At the DFT-PBE level, Co4FePt3 (space group I4/mmm) (+3% biaxial strain in the (001) plane, other dimensions held) (remark: doubtful) shows a spin polarization P close to the Fermi level of -73.61 % and a strain energy of 31.74 meV atom⁻¹.
According to DFT-PBE, La3FeAl2O9 (space group P4/mmm, no. 123) ([001] axis strained uniaxially by -1.5%) (remark: doubtful: the k-mesh, or the interpolation on it, may be too coarse) has a spin polarization P close to the Fermi level of -62.77 % and a largest single-site spin moment (m_max) of 2.118 μB.
At the RPBE level, BaMnSb2 (space group I4/mmm, no. 139) (remark: not the ground state) shows a spin polarization P close to the Fermi level of -4.37 % and a largest single-site spin moment (m_max) of 3.502 μB. Experiment gives it an ordered moment of 3.95 μB (for Mn, at 4 K, by neutron diffraction, on a single crystal).
At the DFT-PBE level, Pb2TiRuO6 (space group I4/m) shows a spin polarization P close to the Fermi level of -99.69 % and a largest single-site spin moment (m_max) of 1.054 μB.
According to DFT-PBE, CoPtSSe (space group P-6m2, no. 187) (remark: not the ground state) has a spin polarization P close to the Fermi level of -18.15 %.
According to DFT-PBEsol, Co3PdMn2 (space group P3m1, no. 156) has a spin polarization P close to the Fermi level of -38.68 % and a largest single-site spin moment (m_max) of 1.827 μB.
According to PBE+D3(BJ), NiPS3 (space group C2/m, no. 12) ([010] axis strained uniaxially by +3.6%) (remark: not the ground state) has a spin polarization P close to the Fermi level of -2.42 %, a largest single-site spin moment (m_max) of 1.188 μB, a strain energy of 8.701 meV atom⁻¹ and a uniaxial stress (tension positive) of 4.298 GPa. Experiment gives unstrained NiPS3 (monoclinic layered honeycomb, C2/m) an ordered moment of 1.05 μB (for Ni, quoted from earlier experiment).
According to DFT-PBEsol, Fe6CoNi5 (space group P4/mmm, no. 123) has a spin polarization P close to the Fermi level of -28.61 % and a largest single-site spin moment (m_max) of 2.565 μB.